crystal & space group & case & functional & enthalpy of formation [eV/atom] & measured \\
\hline
Li$_{11}$Nb$_{12}$O$_{36}$ & P1 & - & DFT (r2SCAN) & -2.8 & - \\
Ga$_3$S$_7$ & Pc & - & r2SCAN+rVV10 & -0.6 & - \\
Be$_4$ZrN$_4$ & I4/m & - & DFT (r2SCAN) & -1.2 & - \\
LaVS$_4$ & P1 & - & r2SCAN+rVV10 & -1.6 & - \\
Y$_2$RuO$_6$ & C2/c & - & r2SCAN+rVV10 & -2.7 & - \\
Ba$_2$NiAlN$_3$ & P2$_1$/c & - & r2SCAN+rVV10 & -0.9 & - \\
Y$_3$FeAl$_3$Si$_2$ & P$\bar{6}$2m & - & DFT (r2SCAN) & -0.7 & - \\
Nb2MoO6 & Pbcn & - & DFT (r2SCAN) & -2.6 & - \\
Mn$_4$Nb$_8$O$_7$ & Cmmm & - & DFT (r2SCAN) & -1.6 & - \\
GeMo$_2$O$_7$ & C2 & - & r2SCAN+rVV10 & -1.9 & - \\
Zn$_5$Al$_6$SiO$_{16}$ & P2/m & - & hybrid DFT (HSE06) & -2.6 & - \\
Ti$_5$O$_8$ & P1 & - & hybrid DFT (HSE06) & -3.0 & - \\
ZrNiAg2 & Cmcm & - & DFT (r2SCAN) & -0.1 & - \\
Pd$_3$Te$_4$ & P$\bar{3}$m1 & - & r2SCAN+rVV10 & -0.3 & - \\
Gd2Mg2O5 & P21/m & - & DFT (r2SCAN) & -3.3 & - \\
LiCuAl$_2$Te$_4$ & I$\bar{4}$ & - & r2SCAN+rVV10 & -0.6 & - \\
AlGe$_5$Bi$_2$ & Cm & - & r2SCAN+rVV10 & 0.1 & - \\
iron(III) oxychloride & Pmmn & - & r2SCAN+U & -1.4 & formation enthalpy = -408.4 kJ/mol (rhombic, 298 K) \\
lithium manganese dioxide & I4$_1$/a & - & r2SCAN+U & -2.2 & LiMnO2 (Pmmn): formation enthalpy = -839.4 kJ/mol (powder, 300 K) \\
MgNb$_2$RuSe$_6$ & P2/m & - & r2SCAN+rVV10 & -0.9 & - \\
Ruddlesden–Popper Sr3Ti2O7 & I4/mmm & - & DFT (r2SCAN) & -3.4 & - \\
KIrSi & P4/nmm & - & r2SCAN+rVV10 & -0.5 & - \\
CsRuO2 & #122 & - & hybrid DFT (HSE06) & -0.8 & - \\
HfAl$_3$Si & Cmcm & - & DFT (r2SCAN) & -0.3 & - \\
Nb$_{11}$B$_2$N$_5$ & Pmn2$_1$ & - & DFT (PBEsol) & -1.0 & - \\
SrCd$_2$Te$_2$O$_7$ & C2 & - & DFT (r2SCAN) & -1.5 & - \\
Cu$_4$WO$_5$ & P4$_2$/mcm & - & DFT (r2SCAN) & -1.2 & - \\
YGa$_4$ & Pnma & non-spin-polarized & DFT (r2SCAN) & -0.4 & - \\
CuInSn$_2$SiN$_4$ & P1 & - & r2SCAN+rVV10 & -0.2 & - \\
FeSi3 & Imma & - & DFT (r2SCAN) & -0.1 & - \\
α-zirconium diantimonide & - & - & r2SCAN+rVV10 & -0.7 & - \\
SrAuSnF$_7$ & Ima2 & - & r2SCAN+rVV10 & -2.8 & - \\